First-principles data

[EAM (force field)] khatyrkite (CuAl2): cell volume per atom = 14.7 A^3/atom [measured: volume 14.96 Å³/atom (diffraction)]